| Compound | Space group | Functional | Volume per atom [Å^3/atom] | experiment |
|---|---|---|---|---|
| CaPtIn2 | Cmcm | r2SCAN meta-GGA | 23 | - |
| Li2NiSnO4 | I-4m2 | r2SCAN meta-GGA | 9 | - |
| Ba3AuIn | Fmmm | r2SCAN meta-GGA | 38 | - |
| thortveitite-type zinc pyrovanadate | - | DFT (PBEsol) | 12 | volume 12.71 Å³/atom (diffraction) |
| Ta7Nb8TlC16 | P-1 | r2SCAN meta-GGA | 11 | - |
| Ru4Al3B2 | P4/mmm | r2SCAN meta-GGA | 12 | - |
| Hf2BeAl3 | R-3m | r2SCAN meta-GGA | 16 | - |
| Mo4O4(PO4)5 | Cc | r2SCAN+U | 14 | - |
| CaCu2Si | P63/mmc | r2SCAN meta-GGA | 18 | - |
| α-gallium germanium telluride | - | r2SCAN+D4 | 28 | - |
| Sr2RhO3 | Immm | r2SCAN meta-GGA | 15 | - |
| Cu2ZnSiTeSe3 | Cm | HSE06+D3 | 22 | - |
| Ba3LaO4 | C2/m | r2SCAN meta-GGA | 20 | - |
| Th4Ge3N2 | C2/m | r2SCAN meta-GGA | 24 | - |
| YAgSe2 | P212121 | HSE06 hybrid DFT | 25 | - |
| Zr4BN3 | C2/m | r2SCAN meta-GGA | 13 | - |
| CuBe35Se36 | Cm | r2SCAN meta-GGA | 18 | - |
| Co3NiSi8 | Pm-3m | r2SCAN meta-GGA | 13 | - |
| TiW7Si16O48 | C2 | r2SCAN+U | 12 | - |
| BiAsO4 | P21/c | r2SCAN meta-GGA | 13 | volume 13.35 Å³/atom (diffraction) |
| Cu2HgGeTe3S | Cm | r2SCAN+rVV10 | 26 | - |
| defect chalcopyrite CdGa2Te4 | I-4 | HSE06 hybrid DFT | 33 | volume 31.32 Å³/atom (diffraction) |
| RbNi2S2 | I4/mmm | r2SCAN meta-GGA | 19 | - |
| TiSnO4 | Cmmm | HSE06 hybrid DFT | 11 | - |